Calculated properties

- FeTiTaO6 (P42nm): PBE highest magnetic moment on any atom 3.76 μB, magnetisation μ_0M 0.00 T, ferromagnetic stabilization energy relative to the lowest competing magnetic order -9 meV per magnetic atom
- Mn₃AuO₆ (P2/m): r2SCAN+U highest magnetic moment on any atom 3.34 μB, magnetisation μ_0M 0.96 T, magnitude of the spin polarisation P at the Fermi energy 39 %, ferromagnetic stabilization energy relative to the lowest competing magnetic order 19 meV per magnetic atom
- Li₂CoBO₄ (I4̄): r2SCAN+U highest magnetic moment on any atom 2.82 μB, magnetisation μ_0M 0.00 T, ferromagnetic stabilization energy relative to the lowest competing magnetic order -12 meV per magnetic atom
- KMnFeF₇ (Imma): r2SCAN+U highest magnetic moment on any atom 4.09 μB, magnetisation μ_0M 0.08 T, ferromagnetic stabilization energy relative to the lowest competing magnetic order -58 meV per magnetic atom
- LiMn₂ScSe₄ (P2₁/c): r2SCAN+rVV10 highest magnetic moment on any atom 4.31 μB, magnetisation μ_0M 0.00 T, ferromagnetic stabilization energy relative to the lowest competing magnetic order -86 meV per magnetic atom
- Hg2Mn2OF6 (Fd-3m): r²SCAN (remark: the magnetic order is undecided) highest magnetic moment on any atom 3.91 μB, magnetisation μ_0M 0.71 T, magnitude of the spin polarisation P at the Fermi energy 67 %
- Fe₂ScVO₆ (R3): r2SCAN+U highest magnetic moment on any atom 3.98 μB, magnetisation μ_0M 1.32 T
- Cs2VF4 (I4/mmm): PBEsol highest magnetic moment on any atom 2.15 μB, magnetisation μ_0M 0.00 T, ferromagnetic stabilization energy relative to the lowest competing magnetic order -43 meV per magnetic atom
- K₃Ni₂PdF₉ (P4/mmm): r2SCAN+U highest magnetic moment on any atom 1.72 μB, magnetisation μ_0M 0.00 T
- CsCoI₄ (P1̄): r2SCAN+U+rVV10 highest magnetic moment on any atom 2.56 μB, magnetisation μ_0M 0.00 T, ferromagnetic stabilization energy relative to the lowest competing magnetic order -7 meV per magnetic atom
- PbCoCl₄ (I4̄2d): r2SCAN+U highest magnetic moment on any atom 2.59 μB, magnetisation μ_0M 0.00 T, ferromagnetic stabilization energy relative to the lowest competing magnetic order -1 meV per magnetic atom
- VSbO4 (I41md): PBE highest magnetic moment on any atom 1.35 μB, magnetisation μ_0M 0.00 T, magnitude of the spin polarisation P at the Fermi energy 0.0 %, ferromagnetic stabilization energy relative to the lowest competing magnetic order -6 meV per magnetic atom
- Li2FeVO4 (C2221): r²SCAN highest magnetic moment on any atom 3.71 μB, magnetisation μ_0M 0.00 T, magnitude of the spin polarisation P at the Fermi energy 0.0 %, ferromagnetic stabilization energy relative to the lowest competing magnetic order -147 meV per magnetic atom
- LiTl₂FeCl₆ (P2₁/c): r2SCAN+U+rVV10 highest magnetic moment on any atom 4.06 μB, magnetisation μ_0M 0.00 T, ferromagnetic stabilization energy relative to the lowest competing magnetic order -9.6 meV per magnetic atom
- CeNb₃O₉ (C2/m): r²SCAN (remark: the magnetic order is undecided) highest magnetic moment on any atom 0.87 μB, magnetisation μ_0M 0.00 T, ferromagnetic stabilization energy relative to the lowest competing magnetic order -3 meV per magnetic atom
- Eu₂NBr₂ (P3̄m1): PBE highest magnetic moment on any atom 6.42 μB, magnetisation μ_0M 1.09 T, magnitude of the spin polarisation P at the Fermi energy 100 %, ferromagnetic stabilization energy relative to the lowest competing magnetic order 0.0 meV per magnetic atom
- CuCrO(AsO₄) (C2/c): r2SCAN+U highest magnetic moment on any atom 2.43 μB, magnetisation μ_0M 0.26 T, ferromagnetic stabilization energy relative to the lowest competing magnetic order -28 meV per magnetic atom
- Mn₂OSe (Pna2₁): r²SCAN highest magnetic moment on any atom 3.86 μB, magnetisation μ_0M 0.00 T, ferromagnetic stabilization energy relative to the lowest competing magnetic order -202 meV per magnetic atom
- YbMnSi (Pnma): r²SCAN highest magnetic moment on any atom 3.73 μB, magnetisation μ_0M 0.00 T, magnitude of the spin polarisation P at the Fermi energy 0.0 %, ferromagnetic stabilization energy relative to the lowest competing magnetic order -170 meV per magnetic atom
- MnReCl6 (C2): r2SCAN+U highest magnetic moment on any atom 4.48 μB, magnetisation μ_0M 0.00 T, ferromagnetic stabilization energy relative to the lowest competing magnetic order -11.5 meV per magnetic atom
- BaMn(BO₃)₂ (R3̄): r2SCAN+rVV10 highest magnetic moment on any atom 2.52 μB, magnetisation μ_0M 0.00 T, ferromagnetic stabilization energy relative to the lowest competing magnetic order -1 meV per magnetic atom
- CeAuSb2 (P4/nmm): r²SCAN highest magnetic moment on any atom 0.92 μB, magnetisation μ_0M 0.10 T, magnitude of the spin polarisation P at the Fermi energy 44 %, ferromagnetic stabilization energy relative to the lowest competing magnetic order 2 meV per magnetic atom; vs experimental value: ordered moment = 1.8 μB (for Ce, give or take 0.2, the amplitude of a sinusoidal spin-density wave, at 2 K, by neutron diffraction, on a single crystal), saturation moment per atom = 0.41 μB (single crystal, in a saturating field, along c, saturation magnetization near 7 T along the easy c axis)
- wurtzite-stannite Cu₂MnGeSe₄: r²SCAN highest magnetic moment on any atom 4.25 μB, magnetisation μ_0M 0.00 T, ferromagnetic stabilization energy relative to the lowest competing magnetic order -8 meV per magnetic atom
- SrMnTeO6 (P312): r2SCAN+U highest magnetic moment on any atom 2.62 μB, magnetisation μ_0M 0.00 T, ferromagnetic stabilization energy relative to the lowest competing magnetic order -1 meV per magnetic atom
- MoMnB₂ (I4₁md): r²SCAN highest magnetic moment on any atom 2.67 μB, magnetisation μ_0M 0.79 T, magnitude of the spin polarisation P at the Fermi energy 11 %, ferromagnetic stabilization energy relative to the lowest competing magnetic order 5 meV per magnetic atom
- Rb2MgNiCl6 (P-3m1): r2SCAN+rVV10 highest magnetic moment on any atom 1.59 μB, magnetisation μ_0M 0.00 T, ferromagnetic stabilization energy relative to the lowest competing magnetic order -3 meV per magnetic atom
- CoMn₃Te₄ (I4̄2m): r2SCAN+rVV10 highest magnetic moment on any atom 4.33 μB, magnetisation μ_0M 0.10 T, ferromagnetic stabilization energy relative to the lowest competing magnetic order -147 meV per magnetic atom
- Cs3TiCl4F2 (I4/mmm): PBE highest magnetic moment on any atom 0.63 μB, magnetisation μ_0M 0.00 T, ferromagnetic stabilization energy relative to the lowest competing magnetic order -1 meV per magnetic atom
- dirubidium manganese tetrafluoride (I4/mmm): r²SCAN highest magnetic moment on any atom 4.21 μB, magnetisation μ_0M 0.00 T, ferromagnetic stabilization energy relative to the lowest competing magnetic order -33 meV per magnetic atom
- TmIr (Pm-3m): r²SCAN (remark: 4f moments left out) highest magnetic moment on any atom 0.18 μB, magnetisation μ_0M 0.00 T, magnitude of the spin polarisation P at the Fermi energy 0.0 %, ferromagnetic stabilization energy relative to the lowest competing magnetic order -3 meV per magnetic atom
- HfMnSi (Pnma): r²SCAN highest magnetic moment on any atom 3.05 μB, magnetisation μ_0M 0.00 T, magnitude of the spin polarisation P at the Fermi energy 0.0 %, ferromagnetic stabilization energy relative to the lowest competing magnetic order -64 meV per magnetic atom
- RbCrCl₃ (P2₁/c): r2SCAN+rVV10 highest magnetic moment on any atom 3.38 μB, magnetisation μ_0M 0.00 T, ferromagnetic stabilization energy relative to the lowest competing magnetic order -6.4 meV per magnetic atom